Compound; Space group; Case; Method; Remark; Result; expt.
RbNaMg2F6; P4/mmm; -; LDA; doubtful: it includes the strain energy of another functional's geometry; ΔEf -3.4 eV atom⁻¹; -
MnPtNi₆; Pmm2; -; revPBE; -; calculated energy gap 0.0 eV; -
CdZnSeTe; P3m1; -; PBE; -; "lattice parameter a 4.361 Å; unit cell dimension c 7.150 Å; ρ 5.419 g/cc; avg. NN distance rNN 2.582 Å; d_min(Zn–first shell) 2.487 Å; longest Zn bond length in the first coordination shell 2.673 Å"; -
In₃Al₃P₂As₄; Cm; -; PBEsol; -; "d_min(As–first shell) 2.445 Å; longest As bond length in the first coordination shell 2.625 Å"; -
KCuO; F-43m; -; MACE-MPA-0 (machine-learned potential); -; lowest q = 0 optical phonon frequency ν_opt (minus sign if imaginary) 47.57 1/cm; -
cubic BaSnO3; Pm-3m; -; HSE06@PBE; -; calculated energy gap 2.6 eV; band gap 3.1 eV (perovskite)
LaAlO₃; Imma; -; PBE; -; atomic volume 11 Å³ per atom; LaAlO3 (Pm-3m): volume 11.11 Å³/atom (diffraction)
cubic BaTiO₃; Pm-3m; (001) in-plane biaxial strain of +1.5%; rigid-ion Morse (force field); -; "E(ε) − E(0) 3.573 meV per atom; mean in-plane stress σ∥ (positive = tensile) 2.915 GPa"; -
LiScAs₂O₇; C2; -; PBE; -; atomic volume 13 Å³ per atom; -
cubic perovskite PbZrO₃; -; -; r2SCAN; -; ΔEf -2.7 eV atom⁻¹; -
YFeO₃; Pm-3m; -; r2SCAN; doubtful; ΔEf -2.5 eV atom⁻¹; -
ZnGa₂S₄; P-42m; -; PET-OMAD-S+D3(BJ) (machine-learned potential); -; ΔEf -0.8 eV atom⁻¹; -
ordered WTiS₀.₅Te₃.₅; Cm; -; rev-vdW-DF2; -; electronic density of states near the Fermi level (within about 0.4 eV) 0.734 states/eV per atom; -
Ag₅BiS₄; Cmc2₁; -; PBEsol; -; effective mass of electrons 0.18 m0; -
Ba₃SnTa₂O₉; P-3m1; -; MACE-MPA-0 (machine-learned potential); -; "G_VRH 41.26 GPa; VRH Young's modulus 109.7 GPa; elastic constant C11 183.4 GPa; elastic constant C12 74.35 GPa; elastic constant C13 81.05 GPa; elastic constant C33 133.0 GPa"; -
WMoIrPt; Pmm2; uniaxial [001] strain of +2%; r2SCAN; -; "longest Mo bond length in the first coordination shell 2.848 Å; mean lateral strain ε_lat -0.455 %"; -
Cd4Se3Te; Cm; +1.12% shear strain between [010] and [100]; PBEsol; -; calculated smallest direct gap 0.259 eV; -
Li₂Ca; Fd-3m; -; r2SCAN; -; bulk modulus K 16 GPa; -
MoTe₂; -; nanosheet, in-plane strain: +1.6%, biaxial; PBE; -; work function 4.5 eV; -
MoReS₄; -; nanosheet, in-plane strain: +0.8%, biaxial; PBE; -; lowest q = 0 optical phonon frequency ν_opt (minus sign if imaginary) 111.4 1/cm; -
HfSnS₄; Cmmm; -; PET-OMat-S (machine-learned potential); -; ΔEf -0.8 eV atom⁻¹; -
anti-Ruddlesden-Popper Ca4Sb2O; I4/mmm; -3% biaxial strain in the (001) plane; PBE; -; "E(ε) − E(0) 17.61 meV per atom; mean in-plane stress σ∥ (positive = tensile) -3.840 GPa"; -
cubic SrTiO3; Pm-3m; +1.2% uniaxial strain along [111]; WC; -; calculated energy gap 1.8 eV; unstrained SrTiO3 (perovskite, Pm-3m): band gap 3.25 eV (indirect)
LaPd₂Sb₂; P4/nmm; (100) in-plane biaxial strain of -1%; PBEsol; -; atomic volume 22 Å³ per atom; -